NaLi2Sb [Fm-3m] / PET-OMat-S (machine-learned potential) / energy of formation -0.6 eV/atom
trigonal titanium aluminide (TiAl) [#164] / LDA / density of states within about 0.2 eV of the Fermi level 0.737 states/eV per atom / mean Fermi velocity 3.739 10⁵ m/s
tetragonal platinum(II) sulfide, at 10 GPa / PET-OMAD-S (machine-learned potential) / volume 17 Å³/atom; vs expt.: PtS (P42/mmc) at ambient pressure: volume 18.36 Å³/atom (diffraction)
rock-salt CaS [Fm-3m], +2.4% biaxial strain in the (001) plane / PBEsol / longitudinal speed of sound in a polycrystal 6.320 km/s / transverse speed of sound in a polycrystal 3.855 km/s / elastic Debye temperature 444.3 K